According to r²SCAN, V as a dilute alloying solute in Cu3Sn (P63/mmc, #194) has a V solution enthalpy of 0.50 eV, an enthalpy of solution of V at saturation of 0.76 eV, a ΔV per V atom of 4.5 Å3 and a solute–vacancy binding energy of vanadium of -0.01 eV. At the r²SCAN level, monoclinic Cu2GeS3 shows a density ρ of 4.48 g/cm³, an E_hull (compound itself excluded from the hull) of 9 meV atom⁻¹ and a crystal binding energy relative to isolated atoms of 3.83 eV atom⁻¹. Experimentally, it has a density of 4.413 g/cm³ (monoclinic, calculated from X-ray cell). At the a hydrogen-like model (on r²SCAN+rVV10's band mass) level, Li(i) in BeGeSb2 (I-42d, #122) (remark: a hydrogen-like estimate) shows a defect donor level below the conduction band edge of 0.02 eV and a depth of the defect's deepest level from the nearer band edge of 0.02 eV. At the r²SCAN+U level, double perovskite Ca2FeO6Sb shows a modulus of elasticity in shear of 90 GPa and a Young modulus of 231 GPa. According to HSE06+D3, Al4P6S18 (C2, #5) has a heat of formation of -0.6 eV atom⁻¹. According to r²SCAN+U, MnNi8O32Rh15 (P1, #1) has a heat of formation of -1.1 eV atom⁻¹. At the G₀W₀@r²SCAN level, BeCd4Te5 (I-4m2, #119) shows a theoretical E_g (G0W0) of 2.07 eV. According to BEEF-vdW, N(i) in TaW (Fd-3m, #227) (remark: sensitive to the k-mesh) has a binding energy of an extra nitrogen atom to the host lattice of 0.82 eV. According to r²SCAN+U, MnO6Ti2Zn (R3, #146) has a theoretical band gap of 2.3 eV. At the the study of a defect (r²SCAN, along one configuration coordinate) level, In on Zr's site in ZrO2 (Pca21) shows a full width at half-maximum (FWHM) of the defect-related PL band at 300 K of 0.64 eV and a total Huang-Rhys (HR) factor of the defect centre of 20.2. At the evGW0 level, GeSSe (P21/c, #14) shows a theoretical band gap of 3.6 eV. According to HSE, CrO48Si23 (P1, #1) has a theoretical band gap of 4.2 eV. According to HSEsol, CdZnSe2 (P-4m2) has a theoretical band gap of 1.7 eV. Measurements on CdZnSe2 (alloy, F-43m) find a band gap of 2.1 eV (experimental value quoted from Adachi's 2009 compilation). According to r²SCAN+rVV10, Ag2GeHgSe2Te2 (C2, #5) has a heat of formation of -0.2 eV atom⁻¹. According to r²SCAN, V(Ga)[0] in Ga3RuSm2 (P63/mmc, #194) (Ga-rich) has a ΔE_f of 2.5 eV. At the r²SCAN+rVV10 level, the (211) surface of La4Pb3 (I-43d) shows a γ_surf of 1.1 J m⁻².